| formula | symmetry | system | theory | remark | result | measured |
|---|---|---|---|---|---|---|
| NaCl-type scandium monoantimonide | - | - | DFT-PBEsol | - | C44 23.13 GPa; VRH Poisson's ratio 0.278; polycrystalline longitudinal elastic wave velocity vl 4.646 km/s; polycrystalline transverse sound velocity 2.575 km/s; Debye temperature derived from elastic moduli 294.0 K | - |
| Ge2TaTi | P4/mmm, No. 123 | - | DFT-PBEsol | - | E_form -0.27 eV/atom | - |
| CdTe (cadmium(II) telluride) | - | under uniaxial strain of +3% in the [001] direction | DFT-PBEsol | - | VRH Poisson's ratio 0.344; polycrystalline longitudinal elastic wave velocity vl 3.205 km/s; polycrystalline transverse sound velocity 1.562 km/s; Debye temperature derived from elastic moduli 160.4 K | unstrained CdTe (cubic, F-43m): Debye temperature 160 K; unstrained CdTe (zincblende, F-43m): Poisson's ratio 0.41, longitudinal speed of sound 3.4 km/s (300 K), transverse speed of sound 1.7 km/s (300 K) |
| Hf2TiC2N | P3m1 | - | DFT (r2SCAN) | - | lowest zone-center optical phonon frequency (negative if imaginary) 113.0 cm⁻¹ | - |
| CCdNi3 | Pm-3m, No. 221 | fixed MgCNi3 cell | AM05 | - | theoretical band-gap energy 0.00 eV | unstrained CCdNi3 (cubic anti-perovskite, Pm-3m): band gap 0 eV (a metal, no gap) |
| CuTi | P4/mmm, No. 123 | fixed TiGa cell | DFT (r2SCAN) | - | density of states within about 0.2 eV of the Fermi energy 0.853 states/eV per atom; average Fermi velocity 4.432 10⁵ m/s; spin polarisation near the Fermi level 15.54 %; largest local spin magnetic moment μ_spin 0.741 Bohr magnetons | - |
| wurtzite boron monophosphide | P63mc, No. 186 | under biaxial strain of +2.4% in the (11-20) plane | GW (G0W0 from PBE) | - | theoretical Eg^dir 3.283 eV | BP (F-43m): smallest direct gap 4.25 eV (film, photo- and electroreflectance) |
| GePtZr | F-43m, No. 216 | +2% (111) biaxial strain, out-of-plane dimension fixed | GW (G0W0 from PBE) | - | theoretical band-gap energy 1.32 eV | - |
| delafossite CuLaO2 | - | - | DFT (LDA) | - | V/N 17.3 Å3/atom | volume 18.10 Å³/atom (diffraction) |
| C2SiW | P-4m2, No. 115 | - | DFT (r2SCAN) | - | density of states within about 0.2 eV of the Fermi energy 0.663 states/eV per atom; average Fermi velocity 4.128 10⁵ m/s; free-carrier plasma energy averaged over all directions 5.734 eV; ħω_p,ab 5.944 eV; intraband plasma energy for polarisation parallel to the c axis 5.289 eV; (ρλ)_avg over directions 7.601 10⁻¹⁶ Ω m² | - |
| rock-salt lanthanum monosulphide | Fm-3m, No. 225 | under biaxial strain of +2% in the (001) plane | DFT (r2SCAN) | - | electron-phonon resistivity at 300 K 20.4 μΩ·cm | unstrained LaS (Fm-3m): resistivity 25 μΩ cm (295 K) |
| C54 titanium disilicide | - | - | DFT (r2SCAN) | - | density of states within about 0.2 eV of the Fermi energy 0.340 states/eV per atom | - |
| zinc-blende copper monobromide | - | external pressure of 1 GPa | SevenNet-0 (machine-learned potential) | - | V/N 22.7 Å3/atom | CuBr (F-43m) at ambient pressure: volume 23.09 Å³/atom (diffraction) |
| half-Heusler lithium zinc phosphide | - | - | DFT-PBEsol | - | B0 70 GPa | - |
| dolomite C2CaMgO6 | - | under biaxial strain of -2% in the (0001) plane | DFT-PBEsol | doubtful | reciprocal of the direction-averaged inverse hole effective mass 3.707 m_0 | - |
| chalcopyrite AlGaN2 | - | - | DFT-PBEsol | - | C13 152.6 GPa; C33 280.8 GPa; C44 165.5 GPa; VRH Poisson's ratio 0.258; estimated Vickers hardness (empirical correlation) 16.97 GPa; polycrystalline longitudinal elastic wave velocity vl 8.523 km/s | - |